crystal  space group  case  method  remark  work function φ [eV]  expt.
rutile MoO2  P42/mnm  (100) surface, 11.5 Å film  DFT (PBEsol)  -  4.5  MoO2 (P21/c): work function = 5.9 eV (photoemission spectroscopy)
orthorhombic TiMoSi₂(100)  Pmn2₁  t_film = 5.9 Å  DFT (r2SCAN)  -  4.5  -
3R-CaSi2  R-3m  (10-11) surface, 16.1 Å film  DFT (PBE)  -  3.8  -
CaF2-type PtAl₂(110)  -  t_film = 4.2 Å  rSCAN  -  4.7  -
tetragonal AgCoAl(100)  I4mm  t_film = 4.3 Å  DFT (PBEsol)  -  4.1  -
HfTaNbC3  Imm2  (010) surface, 6.7 Å film  rev-vdW-DF2  -  3.6  -
cubic Be₂MnCo(110)  Fm3̄m  t_film = 3.7 Å  DFT (PBE)  -  4.5  -
PdZnAl  -  film with its surfaces parallel to the (110) planes, thickness ≈ 8 Å, Ag substituted for the outermost Zn  DFT (PBEsol)  -  4.4  -
Ag  -  (111) film, about 7 Å thick, with Co for the outermost Ag  DFT (PBE)  -  4.8  -
tetragonal Zr₂TiN₃(110)  I4/mmm  t_film = 6.8 Å  DFT (r2SCAN)  -  2.3  -
monoclinic W₂Mo₃(100)  C2/m  t_film = 19.2 Å  DFT (PBE)  -  4.0  -
L21 VMn₂Al(110)  -  t_film = 4.1 Å  DFT (PBEsol)  doubtful  4.6  -
orthorhombic PtSi(010)  -  t_film = 7.2 Å  optB88-vdW  -  5.1  PtSi (Pnma): work function = 4.97 eV
monoclinic NbAs₂(100)  C2/m  t_film = 16.4 Å  hybrid DFT (HSE06)  -  4.8  -
trigonal Ta₂N(101̄0)  P3̄m1  t_film = 10.8 Å  DFT (LDA)  -  4.2  -
Be  P63/mmc  (11-20) surface, 13.6 Å film  DFT (r2SCAN)  -  3.9  Be (P63/mmc): work function = 5.08 eV
1T-NiTe₂(112̄0)  P3̄m1  t_film = 7.7 Å  DFT (PBE)  -  4.6  NiTe2 (P-3m1): work function = 4.5 eV (single crystal, (0001) face, 300 K, low-energy cutoff in two-photon photoemission)
CaC2-type LuC2  I4/mmm  (100) surface, 8.8 Å film  revPBE+D3(BJ)  -  3.2  -
Mg2Pb  P-3m1  (10-10) surface, 11.7 Å film  DFT (r2SCAN)  -  3.6  -
NbW₃Te₃SSe₄  -  two-dimensional structure  DFT (PBEsol)  doubtful  5.0  -
cubic HfRh₃(111)  Pm3̄m  t_film = 4.5 Å  optB86b-vdW  -  4.8  -
trigonal TiW₂(0001)  P3̄m1  t_film = 13.7 Å  DFT (LDA)  -  3.8  -
monoclinic ZrSnS₂Se₂  P2/m  two-dimensional structure, 2 monolayers  rVV10  -  6.0  -
VC  -  (001) film, about 8 Å thick  DFT (PBE)  -  4.2  -
monoclinic MnFe₆(001)  C2/m  t_film = 11.3 Å  DFT (PBE)  doubtful  4.2  -
tetragonal RuAl₂(110)  I4/mmm  t_film = 13.4 Å  DFT (PBEsol)  -  4.5  -
orthorhombic V₂NbTa₂C₅(001)  Immm  t_film = 23.0 Å  DFT (r2SCAN)  -  4.1  -
NaZnSb  -  film with its surfaces parallel to the (100) planes, thickness ≈ 9 Å, Hg substituted for the outermost Zn  DFT (PBE)  -  3.4  -
fcc Cd(111)  -  t_film = 12.6 Å  PW91  -  4.1  Cd (A3, P63/mmc): work function = 4.1 eV
FeSi-type OsSi(001)  -  t_film = 4.7 Å  DFT (r2SCAN)  -  5.0  -
Mo2C  Pbcn  (010) surface, 9.0 Å film  DFT (PBEsol)  -  4.2  Mo2C (phase not stated): work function = 4.74 eV
SnSiTe  -  Ge substitutional on Si (Ge_Si) in a sheet, with 12.5% germanium  DFT (r2SCAN)  doubtful  4.8  -